rigid-ion Morse (force field) run on zinc orthosilicate (I4̄2d, tetragonal) finished: volume per atom = 11.3 Å^3/atom; vs lab value: Zn2SiO4 (R-3): volume 12.46 Å³/atom (diffraction)
DFT-PBEsol run on Al1 Mg3 Ti4 (P4/mmm, tetragonal) finished: elastic modulus C33 = 90.20 GPa, elastic modulus C44 = 82.77 GPa, Poisson's ratio ν_H in the Hill approximation = 0.327